Computed values

As measured, unstrained NiSi2 (Fm-3m) has a volume of 13.17 Å³/atom (diffraction). With r²SCAN, we obtain for CaF2-type NiSi₂ (-1.5% (001) biaxial strain) a volume of 12.9 Å³ per atom.